| compound | space group | theory | remark | highest Γ-point phonon frequency [cm⁻¹] | experimental value |
|---|---|---|---|---|---|
| CaCo2Ge2 | I4/mmm | HSE06 hybrid DFT | without LO-TO splitting | 315 | - |
| 4H-zinc(II) sulfide | - | r2SCAN meta-GGA | without LO-TO splitting | 340 | ZnS (F-43m): highest zone-centre phonon = 276.9 cm⁻¹ (inelastic neutron scattering at room temperature) |